Calculated properties

## LiCa3OsO6 in R-3c
PBEsol results
remark: in its own antiferromagnetic order
magnetic moment: 0.00 μB per atom

## Hg3AsS4Cl in P63mc
r²SCAN results
lattice constant a: 7.511 Å
lattice constant c: 9.263 Å
experiment: a = 7.451, c = 9.003 Å (hexagonal)

## cubic AlAs
LDA results
highest phonon at Γ with LO-TO splitting: 395 cm⁻¹
LO phonon at Γ: 395 cm⁻¹
experiment: zone-centre LO phonon = 49.5 meV

## NaAlGe in P4/nmm
LDA results
longitudinal speed of sound: 4.70 km/s
transverse speed of sound: 2.65 km/s
Debye temperature: 321 K

## KBH4 in P42/nmc
PET-OMATPES (a learned potential that was trained on r2SCAN), at its own relaxed structure and not DFT's results
formation energy: -0.47 eV per atom
experiment: KBH4 (Fm-3m): formation enthalpy = -227.4 kJ/mol (298 K)

## Tl4PbTe3 in I4/mcm
vdW-DF3-opt2 results
lattice constant a: 8.873 Å
lattice constant c: 13.193 Å
experiment: a = 8.841 Å (tetragonal)

## A15 Nb3Ge
revPBE results
magnetic moment: 0.00 μB per atom

## Na2MnGe2Se6 in I4/mcm
r2SCAN+D4 results
spin moment of Mn: 4.29 μB

## NaBaP3O9 in P212121
AM05 results
volume: 14.6 Å³ per atom
experiment: volume = 14.02 Å³/atom (diffraction)

## baghdadite (Ca3ZrSi2O9)
BLYP results
calculated band gap: 4.53 eV

## CeB4 in P4/mbm
rVV10 results
lattice constant a: 7.201 Å
lattice constant c: 4.099 Å
experiment: a = 7.202, c = 4.093 Å (tetragonal)

## NbS2Cl2 in C2/m
r2SCAN+rVV10 results
volume: 21.6 Å³ per atom
experiment: volume = 21.75 Å³/atom (diffraction)

## CrS in C2/c
PBE+D3 results
remark: D3 may have made this false; in its own antiferromagnetic order
magnetic moment: 0.00 μB per atom

## carlinite (Tl2S)
SCAN results
calculated least direct gap: 1.23 eV
experiment: band gap = 1.12 eV (anti-CdI2-type superstructure, optical absorption)

## Ba2CoWO6 in Fm-3m
PBEsol+U results
remark: of the electrons alone, at long wavelengths, on the crystal relaxed again in that, with a U of 3.32 eV on Co and 6.2 eV on W
refractive index: 2.30
birefringence: 0.000

## FeSO4 in Pnma
HSEsol results
lattice constant a: 8.660 Å
lattice constant b: 6.728 Å
lattice constant c: 4.780 Å
experiment: a = 8.704, b = 6.801, c = 4.787 Å (293 K, diffraction, on the paper's own axes)

## body-centered cubic Na
r²SCAN results
isotropic shear modulus: 2.91 GPa
isotropic Young's modulus: 7.77 GPa
isotropic Poisson's ratio: 0.332
elastic constant C11: 8.8 GPa
elastic constant C12: 7.2 GPa
elastic constant C13: 7.2 GPa
experiment: shear modulus = 2.53 GPa (bcc, 298 K), Young's modulus = 6.8 GPa (bcc), Poisson's ratio = 0.361 (Voigt-Reuss-Hill average of measured elastic constants), C11 = 7 GPa (single crystal, 300 K), C12 = 6.2 GPa (bcc, 298 K)

## mullite-type Bi2Fe4O9
BEEF-vdW results
volume: 14.2 Å³ per atom
experiment: volume = 13.43 Å³/atom (diffraction)

## kesterite Cu2ZnSnS4
r²SCAN results
cohesive energy: 3.60 eV per atom

## ilmenite FeTiO3 in R-3
r2SCAN+U, under hydrostatic pressure results
bulk modulus: 182 GPa
experiment: bulk modulus = 177 GPa (ilmenite, single crystal, isothermal, K' assumed 4, diamond anvil cell XRD)

## Y2Mo4O15 in P21/c
r2SCAN+rVV10 results
volume: 15.6 Å³ per atom
experiment: volume = 15.79 Å³/atom (293 K, diffraction)

## CoPS3 in C2/m
rev-vdW-DF2 results
lattice constant a: 5.806 Å
lattice constant b: 10.034 Å
lattice constant c: 6.284 Å
cell angle β: 107.62 degrees
experiment: a = 5.897, b = 10.216, c = 6.664 Å (monoclinic layered, single crystal, 250 K, single-crystal neutron diffraction, on the paper's own axes)

## Mn5Si3-type Zr5Si3 in P63/mcm
OFR2 results
lattice constant a: 7.965 Å
lattice constant c: 5.552 Å
experiment: a = 7.886 Å (hexagonal)

## szomolnokite (FeSO4·H2O)
r²SCAN results
isotropic shear modulus: 24.9 GPa
isotropic Young's modulus: 64.5 GPa
isotropic Poisson's ratio: 0.292
elastic constant C11: 125 GPa
elastic constant C12: 59.7 GPa
elastic constant C13: 34.7 GPa

## TiBr2 in P-3m1
r²SCAN results
volume: 27.7 Å³ per atom

## NaCeP2Se6 in P21/c
PBEsol results
formation energy: -0.73 eV per atom

## (NH4)6Sb4(SO4)3F12 in P3
r2SCANh results
lattice constant a: 16.994 Å
lattice constant c: 7.497 Å
experiment: a = 16.993, c = 7.514 Å (trigonal, single crystal, 153 K, X-ray diffraction)

## OsAl2 in I4/mmm
PET-MAD (a learned potential that was trained on r2SCAN), at its own relaxed structure and not DFT's results
formation energy: -0.60 eV per atom

## α-MoSi2 in I4/mmm
r2SCAN-L results
volume: 13.4 Å³ per atom
experiment: volume = 13.42 Å³/atom (diffraction)

## cubic BaZrO3 in Pm-3m
HSE06+D3 results
bulk modulus: 174 GPa

## BaGa2Ge2O8 in P21/c
PBE results
volume: 16.4 Å³ per atom
experiment: volume = 15.61 Å³/atom (diffraction)

## B1 CeS
LAK results
isotropic shear modulus: 40.6 GPa
isotropic Young's modulus: 103 GPa
isotropic Poisson's ratio: 0.268
elastic constant C11: 180 GPa
elastic constant C12: 20.7 GPa
elastic constant C13: 20.7 GPa